SrAu3Ga (I4mm) by DFT-PBEsol → a-axis lattice constant 4.505 Å, density 11.53 g cm⁻³, average nearest-neighbor distance 2.673 Å
Ba2IrO4 (I4/mmm), -1% biaxial strain in the (001) plane by DFT (r2SCAN) → a-axis lattice constant 3.969 Å, unit cell dimension c 13.44 Å, density 8.325 g cm⁻³, average nearest-neighbor distance 2.212 Å, d$_{min}$(Ba–first shell) 2.699 Å, maximum first-shell bond length around barium 2.809 Å [experimental value: unstrained Ba2IrO4 (K2NiF4-type layered perovskite, tetragonal, I4/mmm): a = 4.03, c = 13.333 Å]
LuCoGa5 (P4/mmm) by DFT (r2SCAN) → a-axis lattice constant 4.146 Å, unit cell dimension c 6.668 Å, density 8.439 g cm⁻³, average nearest-neighbor distance 2.573 Å [experimental value: a = 4.146, c = 6.708 Å (HoCoGa5 type)]
Ga2SiSe (I-42d) by hybrid DFT (HSE06) → a-axis lattice constant 5.683 Å, unit cell dimension c 11.49 Å, density 4.411 g cm⁻³, average nearest-neighbor distance 2.430 Å, maximum first-shell bond length around gallium 2.558 Å
SnGeAs$_4$Te$_8$ (C2/m) by r2SCAN+rVV10 → a-axis lattice constant 27.03 Å, b-axis length 4.132 Å, unit cell dimension c 7.176 Å, density 6.289 g cm⁻³, average nearest-neighbor distance 2.893 Å, β angle of the conventional unit cell 95.27 °
Ge$_5$Te$_6$ (R-3m), under biaxial strain of +1% in the (0001) plane by r2SCAN+rVV10 → a-axis lattice constant 4.120 Å, unit cell dimension c 61.01 Å, density 6.269 g cm⁻³, average nearest-neighbor distance 2.845 Å, d$_{min}$(Te–first shell) 2.792 Å, maximum first-shell bond length around tellurium 3.164 Å
HfSiO4 (I41/amd), +1% biaxial strain in the (001) plane by hybrid DFT (HSE06) → a-axis lattice constant 6.625 Å, unit cell dimension c 5.912 Å, density 6.926 g cm⁻³, average nearest-neighbor distance 1.709 Å, d$_{min}$(Hf–first shell) 2.133 Å, maximum first-shell bond length around hafnium 2.240 Å [experimental value: HfSiO4 (zircon-type tetragonal, I41/amd): a = 6.572, c = 5.963 Å (earlier structure determination); unstrained HfSiO4 (hafnon, zircon type, I41/amd): density 7 g/cm³]
Sc$_4$CoZnAlGa (R3m) by DFT (r2SCAN) → a-axis lattice constant 4.690 Å, unit cell dimension c 22.94 Å, density 4.568 g cm⁻³, average nearest-neighbor distance 2.815 Å
Ge$_2$SeTe, atomically thin sheet, uniaxially strained by +3% along a shortest lattice vector by DFT-PBEsol → a-axis lattice constant 4.177 Å, b-axis length 4.123 Å, average nearest-neighbor distance 2.598 Å, separation of the outermost nuclei along the surface normal 2.835 Å, d$_{min}$(Te–first shell) 2.709 Å, maximum first-shell bond length around tellurium 2.855 Å
Au$_3$Cu intermetallic (I4/mmm) by DFT (r2SCAN) → a-axis lattice constant 3.999 Å, unit cell dimension c 8.081 Å, density 16.82 g cm⁻³, average nearest-neighbor distance 2.828 Å
In$_7$P$_6$Sb (R3m) by DFT (r2SCAN) → a-axis lattice constant 4.237 Å, unit cell dimension c 72.91 Å, density 4.884 g cm⁻³, average nearest-neighbor distance 2.572 Å
samarium cobalt gallium silicide Sm$_3$Co$_9$Ga$_2$Si$_4$ (Cmmm) by DFT-PBE → a-axis lattice constant 9.021 Å, b-axis length 15.90 Å, unit cell dimension c 3.625 Å